Simulation summary

formula & symmetry & case & expt. & theory & remark & result \\
\hline
cubic MnAg & Pm-3m, #221 & - & - & SevenNet-l3i5 (machine-learned potential) & not the ground state; without LO-TO splitting & maximum zone-center phonon frequency (no LO-TO splitting) 161 cm⁻¹ \\
monoclinic ZrSnSe4 & P2/m, #10 & +3% biaxial strain in the (100) plane & - & PBE+D3(BJ) & - & cell volume per atom 26 Å^3/atom \\
gamma-lithium aluminum oxide & - & - & formation enthalpy = -1190 kJ/mol (298 K, Kubaschewski's thermochemical tables) & MACE-MPA-0 (machine-learned potential) & - & formation energy from the elements -2.9 eV/atom \\
tetragonal Li2Cu2MoS4 & I-42m, #121 & - & - & PBE & - & cell volume per atom 19 Å^3/atom \\